The point defect Y_Zn⁰ (14-fold site) in rhombohedral MgY3Zn4 (R-3m, No. 166) (supercell size: 32 atoms, reference: pure elements) was studied in r²SCAN, where its defect formation enthalpy ΔH_f equals 1.9 eV.
Within HSE, the point defect Ge_Ga⁰ in trigonal ZnGa2GeO6 (P-3m1, No. 164) (40-atom supercell) is found to have a calculated maximum bandgap in the neighbourhood of the Fermi energy of 1.734 eV and a calculated occupied-unoccupied gap of 0.000 eV.
monoclinic Ta7WC4 (Pm, No. 6) was studied in DFT-LDA, where its D(E) averaged from about 0.4 eV below to about 0.4 eV above E_F equals 0.323 states/eV per atom.
Within r2SCAN+rVV10, the (010) surface of Fe2PtNi4 (Cm) (5.1 Å film) is found to have a net magnetization of 1.4 μB per atom.
Within PET-OMAD-S (machine-learned potential), Ba3SiI2 (Fddd) is found to have a volume per atom of 42 Å3/atom. When it is measured, the volume is 43.50 Å³/atom (diffraction).
Within GGA-PBEsol, a (11-20)-oriented AlB2-type chromium diboride surface (P6/mmm, No. 191) (film 4.4 angstroms in thickness) is found to have an E_surf of 2.9 J/m2.
Sn substituting for Bi in Cu4BiP10 (R3m) (1 in 4) was studied in r2SCAN+SOC, where its D(E) averaged from about 0.4 eV below to about 0.4 eV above E_F equals 0.132 states/eV per atom.
Within GGA-PBEsol, a neutral Mg-on-In antisite in Ca3Mg3In2 (P-62m) (24-atom cell, from the pure elements) is found to have a defect formation enthalpy ΔH_f of 1.0 eV.
B2 PtAl (Pm-3m) was studied in r²SCAN (remark: doubtful), where its bulk modulus equals 205 GPa.
hexagonal MnFe6Ga (P-6m2, No. 187) was studied in GGA-PBEsol (remark: doubtful), where its D(E) averaged from about 0.4 eV below to about 0.4 eV above E_F equals 1.026 states/eV per atom, its spin polarization P close to the Fermi level equals 1.63 % and its largest local magnetic moment (spin contribution) equals 2.502 Bohr magnetons.
Within HSE, a (100)-oriented tetragonal SrPdAuSi2 surface (I-4m2, No. 119) (film 6.5 angstroms in thickness) is found to have a vacuum work function of 3.9 eV.
The point defect In_i⁰ in cubic InCoSb (F-43m, No. 216) (24-atom supercell) was studied in r²SCAN, where its D(E) averaged from about 0.4 eV below to about 0.4 eV above E_F equals 0.437 states/eV per atom.